Calculated properties

Al₈C₂S₇O (Cm, No. 8) by hybrid DFT (HSE06) -> mass density 2.385 g/cm^3, avg. NN distance rNN 2.056 Å, cell parameter a 9.971 Å, lattice constant b 6.671 Å, lattice constant c 10.09 Å, lattice parameter β (conventional cell) 94.43 °
Rb₃Te₂Se (P3, No. 143) by hybrid DFT (HSE06) -> mass density 3.572 g/cm^3, avg. NN distance rNN 3.133 Å, cell parameter a 9.825 Å, lattice constant c 6.568 Å, avg. NN distance (Se) 2.585 Å, avg. NN distance (Te) 2.689 Å
Si3GeC4 (Cm) by hybrid DFT (HSE06) -> mass density 3.990 g/cm^3, avg. NN distance rNN 1.890 Å, cell parameter a 21.08 Å, lattice constant b 3.109 Å, lattice constant c 5.385 Å, lattice parameter β (conventional cell) 104.8 °
HgAg₂SiOTe₂Se (Cm, No. 8) by hybrid DFT (HSE06) -> mass density 6.013 g/cm^3, avg. NN distance rNN 2.245 Å, cell parameter a 9.289 Å, lattice constant b 8.499 Å, lattice constant c 7.048 Å, lattice parameter β (conventional cell) 127.9 °
GaAl₃Lu₄C₄ (Cm, No. 8) by DFT (r2SCAN) -> mass density 8.162 g/cm^3, avg. NN distance rNN 2.156 Å, cell parameter a 6.684 Å, lattice constant b 9.765 Å, lattice constant c 5.846 Å, lattice parameter β (conventional cell) 106.6 °
AuAgNb₁₀ (C2/m, No. 12) by DFT (r2SCAN) -> mass density 9.615 g/cm^3, avg. NN distance rNN 2.799 Å, cell parameter a 9.320 Å, lattice constant b 6.761 Å, lattice constant c 7.154 Å, lattice parameter β (conventional cell) 109.0 °
Ni3PdAl4Pb4 (P-43m) by DFT (r2SCAN) -> mass density 8.814 g/cm^3, avg. NN distance rNN 2.633 Å, cell parameter a 6.124 Å, average distance between Ni and its 8 nearest neighbours 2.635 Å, average distance between Pd and its 8 nearest neighbours 2.704 Å
WPdAu3 (Cm) by DFT (r2SCAN) -> mass density 17.81 g/cm^3, avg. NN distance rNN 2.765 Å, cell parameter a 9.073 Å, lattice constant b 3.939 Å, lattice constant c 6.422 Å, lattice parameter β (conventional cell) 134.3 °
W₂CaBa₃O₆F₈ (P1, No. 1) by DFT (PBEsol) -> mass density 6.021 g/cm^3, avg. NN distance rNN 2.120 Å, cell parameter a 7.039 Å, lattice constant b 7.173 Å, lattice constant c 7.347 Å, average distance between Ba and its 10 nearest neighbours 2.794 Å
SnTl₂F₂BrCl₃ (C2, No. 5) by r²SCAN+rVV10 -> mass density 5.553 g/cm^3, avg. NN distance rNN 2.414 Å, cell parameter a 9.022 Å, lattice constant b 9.830 Å, lattice constant c 6.744 Å, lattice parameter β (conventional cell) 131.3 °
ZnMnSc₆N₂ (R32, No. 155) by DFT (PBEsol) -> mass density 4.228 g/cm^3, avg. NN distance rNN 2.306 Å, cell parameter a 6.135 Å, lattice constant c 15.11 Å, average distance between Zn and its 3 nearest neighbours 2.756 Å, average distance between Mn and its 3 nearest neighbours 2.730 Å
Ag₈CaSr₃ (C2, No. 5) by DFT (r2SCAN) -> mass density 6.468 g/cm^3, avg. NN distance rNN 2.943 Å, cell parameter a 8.994 Å, lattice constant b 8.218 Å, lattice constant c 8.980 Å, lattice parameter β (conventional cell) 115.6 °
TiSi3O8 (P3m1) by hybrid DFT (HSE06) -> mass density 1.947 g/cm^3, avg. NN distance rNN 1.621 Å, cell parameter a 5.355 Å, lattice constant c 8.931 Å, average distance between Si and its 4 nearest neighbours 1.613 Å, average distance between Ti and its 4 nearest neighbours 1.774 Å
VBa₂SeS₃ (P2₁, No. 4) by DFT (r2SCAN) -> mass density 4.188 g/cm^3, avg. NN distance rNN 2.493 Å, cell parameter a 6.805 Å, lattice constant b 6.783 Å, lattice constant c 9.119 Å, lattice parameter β (conventional cell) 109.4 °
NbTaLi₆O₈ (P-1, No. 2) by DFT (PBEsol) -> mass density 4.979 g/cm^3, avg. NN distance rNN 1.986 Å, cell parameter a 5.123 Å, lattice constant b 5.933 Å, lattice constant c 5.933 Å, average distance between Ta and its 6 nearest neighbours 1.996 Å
PbCdKCsO₄ (P2/m, No. 10) by DFT (r2SCAN) -> mass density 6.730 g/cm^3, avg. NN distance rNN 2.390 Å, cell parameter a 5.975 Å, lattice constant b 3.506 Å, lattice constant c 7.009 Å, lattice parameter β (conventional cell) 111.0 °
Pd₁₈Ta₂Cd₃Mg (I4mm, No. 107) by DFT (r2SCAN) -> mass density 11.72 g/cm^3, avg. NN distance rNN 2.754 Å, cell parameter a 5.578 Å, lattice constant c 24.02 Å, average distance between Mg and its 12 nearest neighbours 2.817 Å, average distance between Cd and its 12 nearest neighbours 2.835 Å
B₄AsP₃ (P-43m, No. 215) by hybrid DFT (HSE06) -> mass density 3.647 g/cm^3, avg. NN distance rNN 1.976 Å, cell parameter a 4.581 Å, average distance between P and its 4 nearest neighbours 1.968 Å, average distance between As and its 4 nearest neighbours 2.033 Å
Mo₉Ti₂Hf (Immm, No. 71) by DFT (r2SCAN) -> mass density 9.841 g/cm^3, avg. NN distance rNN 2.696 Å, cell parameter a 4.456 Å, lattice constant b 9.026 Å, lattice constant c 9.547 Å, average distance between Ti and its 14 nearest neighbours 2.924 Å
LaScV2O8 (I-4m2) by hybrid DFT (HSE06) -> mass density 4.264 g/cm^3, avg. NN distance rNN 1.806 Å, cell parameter a 7.162 Å, lattice constant c 6.283 Å, average distance between La and its 8 nearest neighbours 2.445 Å, average distance between Sc and its 8 nearest neighbours 2.316 Å
Ir4Rh4Zn4AlIn3 (P-43m) by DFT (r2SCAN) -> mass density 12.87 g/cm^3, avg. NN distance rNN 2.647 Å, cell parameter a 6.162 Å, average distance between Al and its 8 nearest neighbours 2.709 Å, average distance between In and its 8 nearest neighbours 2.682 Å
ZrMo2O8 (C2/c) by hybrid DFT (HSE06) -> mass density 4.737 g/cm^3, avg. NN distance rNN 1.819 Å, cell parameter a 11.38 Å, lattice constant b 8.012 Å, lattice constant c 7.480 Å, lattice parameter β (conventional cell) 122.3 °; vs experiment: density = 4.771 g/cm³ (monoclinic, powder, X-ray density, X-ray diffraction), a = 11.433, b = 7.935, c = 7.46 Å (single crystal, single-crystal diffraction, on the paper's own axes)
AuCuPd₇ (Cm, No. 8) by DFT (r2SCAN) -> mass density 12.48 g/cm^3, avg. NN distance rNN 2.716 Å, cell parameter a 11.67 Å, lattice constant b 3.867 Å, lattice constant c 6.239 Å, lattice parameter β (conventional cell) 108.1 °
AlInSrS₄ (P4/nbm, No. 125) by hybrid DFT (HSE06) -> mass density 3.315 g/cm^3, avg. NN distance rNN 2.422 Å, cell parameter a 7.529 Å, lattice constant c 6.320 Å, average distance between In and its 4 nearest neighbours 2.477 Å
Sc5P4Se (I4/m) by DFT (r2SCAN) -> mass density 3.710 g/cm^3, avg. NN distance rNN 2.621 Å, cell parameter a 8.458 Å, lattice constant c 5.352 Å, average distance between P and its 6 nearest neighbours 2.661 Å
Zr₃O₂Se₃Te (Cm, No. 8) by r²SCAN+D3(BJ) -> mass density 5.085 g/cm^3, avg. NN distance rNN 2.355 Å, cell parameter a 15.07 Å, lattice constant b 3.527 Å, lattice constant c 8.764 Å, lattice parameter β (conventional cell) 110.1 °
Ca2Ru3O10 (C2/m) by DFT (r2SCAN) -> mass density 4.844 g/cm^3, avg. NN distance rNN 1.954 Å, cell parameter a 10.80 Å, lattice constant b 5.543 Å, lattice constant c 6.548 Å, lattice parameter β (conventional cell) 108.1 °
CuScYS₂Te₂O₁₄ (P1, No. 1) by DFT (r2SCAN) -> mass density 4.578 g/cm^3, avg. NN distance rNN 1.723 Å, cell parameter a 5.094 Å, lattice constant b 7.760 Å, lattice constant c 7.995 Å, average distance between Y and its 8 nearest neighbours 2.369 Å
Ge4TeS3Se4 (P1) by rev-vdW-DF2 -> mass density 4.243 g/cm^3, avg. NN distance rNN 2.330 Å, cell parameter a 6.261 Å, lattice constant b 6.280 Å, lattice constant c 8.402 Å, average distance between S and its 2 nearest neighbours 2.258 Å
AgAuCu12Ga2 (Imm2) by DFT (PBEsol) -> mass density 10.06 g/cm^3, avg. NN distance rNN 2.559 Å, cell parameter a 5.213 Å, lattice constant b 8.474 Å, lattice constant c 9.017 Å, average distance between Au and its 12 nearest neighbours 2.618 Å
SnPbGe4Si10 (Amm2) by hybrid DFT (HSE06) -> mass density 4.147 g/cm^3, avg. NN distance rNN 2.397 Å, cell parameter a 7.989 Å, lattice constant b 7.989 Å, lattice constant c 11.26 Å, average distance between Sn and its 4 nearest neighbours 2.568 Å
Zn₅MgGe₃O₁₂ (P1, No. 1) by DFT (r2SCAN) -> mass density 4.530 g/cm^3, avg. NN distance rNN 1.807 Å, cell parameter a 8.813 Å, lattice constant b 8.816 Å, lattice constant c 8.820 Å, average distance between Zn and its 4 nearest neighbours 1.953 Å